DFT results

compound  space group  system  method  remark  result  expt.
As2Be2GeP2Si  P1, No. 1  -  MACE-MPA-0+D3(BJ) (machine-learned potential)  -  mean atomic volume 18 Å³/atom  -
ScNiSn intermetallic  Pnma, No. 62  (100)-oriented surface, film thickness 6.6 Å  HSE12  -  computed band gap 0.0 eV  -
Pb5STe4(100) surface  C2/m, No. 12  film thickness 12.9 Å  HSE06 hybrid DFT  -  CBM depth below vacuum 3.8 eV  -
potassium lanthanum titanium oxide KLaTi2O6  Imm2, No. 44  neutral K on the La site (KLa), relative to the pure elements, supercell of 40 atoms  r²SCAN+rVV10  -  energy of formation 8.0 eV  -
copper palladium bismuth selenide CuPdBiSe3  P212121, No. 19  -  HSE06 hybrid DFT  -  mean atomic volume 24 Å³/atom  volume 22.66 Å³/atom (diffraction)
Tl2MnBr4Cl2  I4/mmm  -  DFT-LDA  doubtful: the cell and its end members may not have kept one structure  E_mix (ref. Tl2MnBr6 and Tl2MnCl6, both Fm-3m) -0.881 meV/atom  -
lanthanum ruthenium germanide LaRu2Ge2  I4/mmm, No. 139  (100)-oriented surface, film thickness 8.5 Å  DFT-LDA  -  E_vac − E_F 4.4 eV  -
TaPd intermetallic  P4/nmm, No. 129  Au on the Pd site (AuPd), 1 out of 16  HSE06 hybrid DFT  -  substitution energy E_sub 0.8 eV  -